DFT results

[r2SCAN+rVV10] C16H14N2O (space group P21/m): atomic volume = 9.3 Å3/atom
[r2SCAN+rVV10] NaBaSbSe₃ (space group P2₁/c): atomic volume = 30.1 Å3/atom [measured: volume = 30.18 Å³/atom (296 K, diffraction)]
[DFT-r2SCAN] La₂Pd₂Si (space group Immm): atomic volume = 22.3 Å3/atom
[DFT-r2SCAN] Ta₄AlB₁₀ (space group P6/mmm): atomic volume = 9.0 Å3/atom